Simulation summary

Formula	Space group	System	Theory	Remark	Result	experiment
lithium aluminum disulfide (LiAlS2)	P-3m1, trigonal	-	DFT-PBEsol	without LO-TO splitting	highest zone-center phonon frequency 493 cm⁻¹	-
CuPd2In3	P4/mmm, tetragonal	-	PET-MAD-S 1.6 (machine-learned potential)	-	elastic constant C44 45.29 GPa; Poisson's ratio (Hill average) 0.393	-
WTe3Se8	R-3m, rhombohedral	at 4 GPa	DFT (LDA)	-	density of states within about 0.4 eV of the Fermi level 0.395 states/eV per atom	-
InAu2Sb	R-3m, rhombohedral	+2.4% axial strain along [1-100] at fixed cross-section	r2SCAN+SOC	-	density of states within about 0.2 eV of the Fermi level 0.440 states/eV per atom; mean Fermi velocity 10.60 10⁵ m/s; energy relative to the unstrained cell 4.697 meV/atom; uniaxial stress, positive in tension 2.692 GPa	-
Cd3S2Se	Immm	at 1.5 GPa	DFT-PBEsol	-	volume 20.2 Å³ per atom	-
MgAuIn	F-43m, cubic	at the lattice parameters of MgPtIn	DFT (r2SCAN)	-	mean distance to the nearest neighbour 2.736 Å; mean distance from the Au site to its 8 nearest neighbours 2.736 Å	-
NiAlAs	F-43m, cubic	at the lattice parameters of NiAlP	DFT (LDA)	without LO-TO splitting	highest zone-center phonon frequency 337 cm⁻¹	-
HfTi4MoN6	P4/mmm	-	hybrid DFT (HSE06)	doubtful: it includes the strain energy of another functional's geometry	formation energy -1.49 eV per atom	-
HfSc3Ta4Ga4	I4mm, tetragonal	-1.5% uniaxial strain parallel to [100]	DFT (r2SCAN)	without LO-TO splitting	highest zone-center phonon frequency 247 cm⁻¹	-
ZrPtZnIn	Imm2, orthorhombic	-	WC	-	density of states within about 0.4 eV of the Fermi level 0.372 states/eV per atom	-
BeLiVO4	I-4	+2.25% biaxial strain in the (100) plane	DFT (r2SCAN)	-	lattice constant c 7.802 Å; density 2.744 g/cm³; mean distance to the nearest neighbour 1.706 Å; shortest distance from Li to its first shell of neighbours 2.056 Å; longest distance from Li to its first shell of neighbours 2.070 Å; strain normal to the (100) plane -1.563 %	-
InGaBSb3	Cc, monoclinic	-	PET-MAD-S 1.6 (machine-learned potential)	-	shear modulus (Hill average) 36.74 GPa; Young's modulus (Hill average) 90.96 GPa; Poisson's ratio (Hill average) 0.238; Vickers hardness (empirical estimate) 5.548 GPa; longitudinal speed of sound in a polycrystal 4.252 km/s; transverse speed of sound in a polycrystal 2.494 km/s	-
Nb2Si	P-62m, hexagonal	-	DFT (r2SCAN)	-	calculated band gap 0.00 eV	-
cadmium nitride (Cd3N2)	R-3c, rhombohedral	-	DFT (r2SCAN)	-	formation energy 0.44 eV per atom	Cd3N2 (Sc2O3 type, Ia-3): formation enthalpy = 38.6 kcal/mol (298 K)
MgZnCdGe3As6	P1, triclinic	-	optB86b-vdW	doubtful: it includes the strain energy of another functional's geometry	formation energy -0.09 eV per atom	-
HfNb2Au	P4/mmm	-	HISS	without LO-TO splitting	highest zone-center phonon frequency 171 cm⁻¹	-
K3Ta2BiO9	P-3m1, trigonal	(0001)-plane biaxial strain: +2.25%	hybrid DFT (HSE06)	-	lowest optical phonon at the zone centre (negative if imaginary) 96.86 cm⁻¹	-
WNi6In	P4/mmm, tetragonal	-	DFT (r2SCAN)	-	density 11.17 g/cm³; mean distance to the nearest neighbour 2.519 Å; lattice constant a 3.642 Å; lattice constant c 7.297 Å; mean distance from the W site to its 12 nearest neighbours 2.525 Å	-
Pb3Mg2S3Se2	R3m, rhombohedral	-	DFT (LDA)	-	formation energy -0.89 eV per atom	-
LiCaRuGa3	R3m, rhombohedral	ε_biax = +1.5% in the (0001) plane, all other strains zero	PET-OMAD-S (machine-learned potential)	-	lowest optical phonon at the zone centre (negative if imaginary) 101.9 cm⁻¹	-
ZnInAlS4	I-4	-1.5% biaxial strain in the (100) plane	DFT (r2SCAN)	-	static dielectric constant 8.3	-
YMn2Ga2C	P4/mmm, tetragonal	-3% axial strain along [100] at fixed cross-section	DFT (LDA)	-	net magnetic moment 0.26 μB per atom	-
RbScGeBr3Cl3	P1, triclinic	-	DFT-PBEsol	-	formation energy -1.63 eV per atom	-
ordered In0.25Ga0.75Se0.875S0.125	P3m1, trigonal	(0001)-plane biaxial strain: -0.5%	r2SCAN+D3(BJ)	-	strain normal to the (0001) plane 0.296 %	-
HgPbSe2	P-4m2, tetragonal	(110)-plane biaxial strain: +1%	DFT-PBEsol	-	energy relative to the unstrained cell 0.376 meV/atom; mean in-plane stress, positive in tension 0.178 GPa	-
Ru3TiAl2	P-3m1, trigonal	-	BEEF-vdW	-	bulk modulus 204 GPa	-
zinc blende cadmium telluride	F-43m, cubic	+0.8% uniaxial strain parallel to [110]	PBEsol+D3	-	calculated smallest direct gap 0.790 eV	unstrained CdTe (cubic, F-43m): band gap = 1.44 eV (direct)
Ba2MnTeO6	Fm-3m	-	BEEF-vdW	not the ground state	volume 14.4 Å³ per atom	volume = 13.84 Å³/atom (100 K, diffraction)
TaZr2SiC4	P3m1, trigonal	at 4.5 GPa	HSE12s	-	calculated band gap 0.00 eV	-
NbW2AlN4	P3m1, trigonal	-	DFT-PBEsol	without LO-TO splitting	highest zone-center phonon frequency 753 cm⁻¹	-
CoPt3O6	Cmmm, orthorhombic	-	DFT-PBEsol	not the ground state	lowest optical phonon at the zone centre (negative if imaginary) 107.5 cm⁻¹	-
YCs2BiSeS3	Pm, monoclinic	-	PET-OMAD-S (machine-learned potential)	-	shear modulus (Hill average) 22.36 GPa; Young's modulus (Hill average) 56.40 GPa; Poisson's ratio (Hill average) 0.261; longitudinal speed of sound in a polycrystal 3.652 km/s; transverse speed of sound in a polycrystal 2.077 km/s; elastic Debye temperature 222.2 K	-